Computed values

ZrAgSi2 (space group P4/nmm) / HSE06 / mean atomic volume: 16.9 Å3/atom
tetragonal triuranium silicide, +2.4% equibiaxial strain in (100) / HISS (remark: doubtful: the average over energy may be far from the value at the Fermi level itself, and can even change the other way) / DOS near EF (about ±0.2 eV): 0.827 states/eV per atom
In2 Se3 Y7 (space group C2/m, no. 12), biaxially strained by +3% in the (001) plane, cell otherwise fixed / PET-OMAD-S (machine-learned potential) / ΔE vs. the undeformed cell: 17.78 meV per atom / average in-plane stress (σxx + σyy)/2 (tensile > 0): 3.368 GPa
Pd6AuAg (space group P4/mmm) / HISS+SOC (remark: doubtful) / DOS near EF (about ±0.2 eV): 0.711 states/eV per atom
C11b Ti2Pd, uniaxial strain ε = +1% along [001] / PET-OMat-S (machine-learned potential) / mean atomic volume: 16.2 Å3/atom [experimental value: unstrained Ti2Pd (I4/mmm): volume 16.00 Å³/atom (diffraction)]
Ba1 Co1 O8 S1 Se1 (space group Cm, no. 8), spiral magnetic structure, 120° turn angle / PBEsol / largest local spin magnetic moment μ_spin: 2.580 Bohr magnetons
Ba1 La1 Pt1 (space group P4/nmm, no. 129) / SOGGA / K0: 41 GPa
lanthanum bromide (space group R-3, no. 148) / LDA / mean atomic volume: 37.6 Å3/atom [experimental value: LaBr3 (P63/m): volume 30.98 Å³/atom (diffraction)]
ordered Sn0.125Si0.875 (space group P-4m2, no. 115), same cell size and shape as GeSi7 / PBEsol / stiffness matrix element C44: 63.27 GPa / Poisson's ratio νH in the Hill approximation: 0.296 / longitudinal wave velocity of the polycrystalline aggregate: 7.393 km s⁻¹ / polycrystalline transverse sound velocity: 3.982 km s⁻¹ / Debye temperature from elastic wave velocities: 484.7 K
lithium niobate-type magnesium titanate, +1% equibiaxial strain in (0001) / r2SCAN+rVV10 / computed band-gap energy: 3.88 eV [experimental value: unstrained MgTiO3 (geikielite, R-3): band gap 3.7 eV]
Ge2S3H2 (space group R-3), +1.5% biaxial strain in the (0001) plane / HSE06+D3 / out-of-plane strain normal to (0001): -1.340 %
Al2 C2 Mo1 Nb3 (space group P3m1, no. 156) / HSE06 / mean atomic volume: 14.0 Å3/atom